First-principles data

[WC] orthorhombic ordered Ge0.5Si0.5O2(100) surface (space group Cmmm), 12.3 Å film: electron affinity (EA) = 5.64 eV
[rev-vdW-DF2] trigonal RhAsI (space group P3m1), tin replacing arsenic, 1 in 9 (remark: doubtful: it includes the strain energy of another functional's geometry): ΔE_sub = 0.29 eV
[MACE-MPA-0 (machine-learned potential)] In3Al3AsSb5 (space group Pmm2), neutral Sb vacancy (site 1 of 5), 24-atom cell, from the pure elements: formation enthalpy = 2.21 eV
[SCAN] diamond-cubic Ge (space group Fd-3m): V/N = 22.9 Å³ per atom [lab value: volume 22.63 Å³/atom (298 K, diffraction)]
[HSEsol] chalcopyrite CuInSe2(110) surface, 6.2 Å film: electron affinity (EA) = 4.32 eV [lab value: CuInSe2 (I-42d): electron affinity 4.58 eV]
[GGA-PBEsol] rhombohedral Al2O3(11-20) surface (space group R3m), 7.5 Å film: ionisation energy = 6.72 eV
[GGA-PBE] AuAsO4 (space group C2/c): V/N = 16.6 Å³ per atom
[GGA-PBE] tetragonal MnCuInAl(110) surface (space group P4mm), 6.3 Å film: magnetization M = 0.76 μ_B/atom
[r²SCAN] Sn2GeSiO8 (space group Cmmm), Sb substituting for Sn, 1 in 4: a-axis length = 6.396 Å, lattice parameter b = 6.502 Å, lattice parameter c = 6.042 Å, mean dopant–neighbour distance over the 6 closest atoms = 2.058 Å, change in cell volume per atom = 1.739 %
[GGA-PBEsol] monoclinic Zr4CN3 (space group P2/m), chlorine replacing nitrogen (site 1 of 3), 1 in 12: density of electronic states g(E) within roughly 0.4 eV on either side of the Fermi level = 0.260 states/eV per atom
[r²SCAN] ThOSe (space group P4/nmm), (100) surface, 6.0 Å film: γ_surf = 1.19 J/m^2
[PW91] cubic In(110) surface (space group Im-3m), 7.9 Å film (remark: doubtful: it includes the strain energy of another functional's geometry): γ_surf = 0.21 J/m^2 [lab value: In (I4/mmm): mean surface energy 0.674 J/m² (high temperature, near melting point)]
[GGA-PBEsol] Zr2AlN3 (space group I4/mmm): density of electronic states g(E) within roughly 0.2 eV on either side of the Fermi level = 0.199 states/eV per atom
[DFT-LDA] trigonal Ge5Si2C(11-20) surface (space group P3m1), 7.5 Å film: electron affinity (EA) = 4.46 eV
[DFT-LDA] orthorhombic ordered Sn0.25Ge0.5Si0.25O2 (space group Cmm2): theoretical widest gap in the density of states around E_F = 1.298 eV, theoretical HOMO-LUMO energy gap ΔE_HL = 1.298 eV
[GGA-PBE] monoclinic AuLiTe4(010) surface (space group P2/c), 13.1 Å film: electron affinity (EA) = 3.66 eV
[DFT-LDA] rhombohedral NiBr2 (space group R-3m), 2D sheet, 2 layers: ionisation energy = 5.96 eV
[GGA-PBEsol] orthorhombic ordered Hf0.5Ti0.5O2(100) surface (space group Pmma), 3.9 Å film: γ_surf = 0.78 J/m^2
[rVV10] WMoTe4 (space group P-6m2), neutral W interstitial, 24-atom cell, from the pure elements: formation enthalpy = 3.28 eV
[GGA-PBEsol] rutile RuO2(001) surface, 4.6 Å film: γ_surf = 2.30 J/m^2
[GGA-PBE] tetragonal CuInGeS4 (space group I-4), lead replacing indium, 1 in 5: a-axis length = 5.696 Å, lattice parameter c = 10.21 Å, mean dopant–neighbour distance over the 4 closest atoms = 2.741 Å, change in cell volume per atom = 2.198 %
[GGA-PBE] monoclinic TaNbO5 (space group P2_1/m), neutral interstitial niobium, 28-atom cell (remark: doubtful: the moment doesn't fit the electron count, so bands are partly filled on this k-mesh): net μ_spin per cell = 0.875 μ_B, largest single-site spin moment (m_max) = 0.272 μ_B
[GGA-PBEsol] tetragonal ordered Ga0.5Al0.5N (space group I-42d), zinc replacing aluminum, 1 in 8 (remark: doubtful): net μ_spin per cell = 0.327 μ_B, largest single-site spin moment (m_max) = 0.031 μ_B
[BLYP] tetragonal IrNiCuAl3(110) surface (space group P4mm), 8.4 Å film (remark: doubtful: it includes the strain energy of another functional's geometry): γ_surf = 0.94 J/m^2
[GGA-PBEsol] monoclinic PbSnO2 (space group P2_1/m), 2D sheet, 2 layers: electron affinity (EA) = 2.83 eV
[GGA-PBE] tetragonal CsZr2As2 (space group I4/mmm): density of electronic states g(E) within roughly 0.2 eV on either side of the Fermi level = 0.556 states/eV per atom
[r²SCAN] Ga5P2As3 (space group Cm), neutral Ga-on-P antisite, 30-atom cell, from the pure elements (remark: doubtful): formation enthalpy = 2.46 eV
[GGA-PBEsol] rock salt ScAs (space group Fm-3m): a-axis length = 5.411 Å [lab value: a = 5.464 Å (diffraction)]
[GGA-PBE] wurtzite CdS(10-10) surface (space group P6_3mc), 10.9 Å film: electron affinity (EA) = 4.50 eV [lab value: CdS (P63mc): electron affinity 4.5 eV]
[GGA-PBEsol] orthorhombic MoFeP (space group Pnma): heat of formation = -0.73 eV per atom
[GGA-PBE] B1 BaS(110) surface, 9.1 Å film: γ_surf = 0.62 J/m^2
[SevenNet-l3i5 (machine-learned potential)] hexagonal Ru3Ga(0001) surface (space group P6_3/mmc), 4.4 Å film: γ_surf = 1.98 J/m^2